First-principles data

Compound  Symmetry  Case  Method  Atomic volume [Å³/atom]  observed
HfAg2  P6/mmm  -  DFT (PBEsol)  18  -
yttrium cobalt germanide (YCo2Ge2)  I4/mmm  biaxial ε_∥ = +1.5%, (001) plane  HSE06 hybrid DFT  16  -
dhcp Pd  P63/mmc  -  HSE12s  15  Pd (Fm-3m): volume = 14.71 Å³/atom (diffraction)
K2Be2PAs  P-6m2  -  r2SCAN meta-GGA  22  -
ordered Cd0.25Zn0.75O  Amm2  -  SevenNet-0 (machine-learned potential)  14  -
TiAs  P63/mmc  at 7.5 GPa  r2SCAN meta-GGA  16  -
ordered Sc2P0.5As0.5Bi  P2/m  1 GPa  MACE-MPA-0 (machine-learned potential)  23  -
Pt1 S3 Se1 Sn1  Cm  +1% [001] uniaxial strain  rVV10  23  -
niobium tungsten selenide (NbWSe4)  Cm  -  rVV10  22  -
Hf2IrAg  P4/mmm  -  HISS+SOC  18  -
NO2  Im-3  -  DFT-LDA  11  volume = 12.94 Å³/atom (100 K, diffraction)
ordered GeS0.2Se0.6Te0.2  I4mm  -  HSE06 hybrid DFT  23  -
GaAlBAs3  C2221  -  PET-MAD-S 1.6 (machine-learned potential)  19  -
Ba-Ni-Cu compound Ba2NiCu  Amm2  -  DFT-LDA  26  -
As1 Ga1 Se1 Si1  P3m1  -  r²SCAN+rVV10  24  -
ZrCuSn  P63mc  +0.5% biaxial strain in the (0001) plane  HSE06 hybrid DFT  19  -
barium scandium oxide (BaScO3)  Pm-3m  -  DFT (PBEsol)  14  -
lithium aluminum oxide (Li5AlO4)  P2/m  -  WC  8  Li5AlO4 (Pmmn): volume = 9.36 Å³/atom (diffraction)
Cd1 O6 Sn1 Te1  P312  -  r2SCAN meta-GGA  13  -
potassium beryllium phosphide (KBeP)  P-6m2  -  DFT (PBEsol)  20  -
Cd2Zn4S3Se3  P3m1  +0.5% biaxial strain in the (10-10) plane  PET-OMAD-S (machine-learned potential)  23  -
ScZrTe  P4/nmm  -  r²SCAN+SOC  23  -
Mg1 S1 Se1 Sn1  C2/m  -  PET-OMAD-S+D3(BJ) (machine-learned potential)  21  -
cerium gold zinc silicide (Ce2AuZnSi2)  P-6m2  -  DFT (PBEsol)  21  -
barium mercury bismuth hydride (BaHgBiH)  P4/nmm  -  r2SCAN meta-GGA  26  -
C  Fd-3m  +3% biaxial strain in the (110) plane  r2SCAN meta-GGA  6  unstrained C (Fd-3m): volume = 5.67 Å³/atom (293 K, diffraction)
gallium carbide (Ga4C3)  R-3m  -  HSE06 hybrid DFT  12  -
barium lanthanum zirconium oxide (BaLaZr2O6)  P4/mmm  -  HSE06 hybrid DFT  14  -
calcium platinum manganese silicide (CaPtMnSi2)  I-4m2  -  r2SCAN meta-GGA  17  -
hafnium nickel silicide (HfNi2Si2)  I4/mmm  +2% [001] uniaxial strain  HSE06 hybrid DFT  13  -
ZrO2  P42/nmc  +1% biaxial strain in the (100) plane  PET-MAD-S 1.6 (machine-learned potential)  11  unstrained ZrO2 (P42/nmc): volume = 11.16 Å³/atom (diffraction)
Ti-Zr-Ag compound TiZrAg  I4mm  -  DFT-LDA  18  -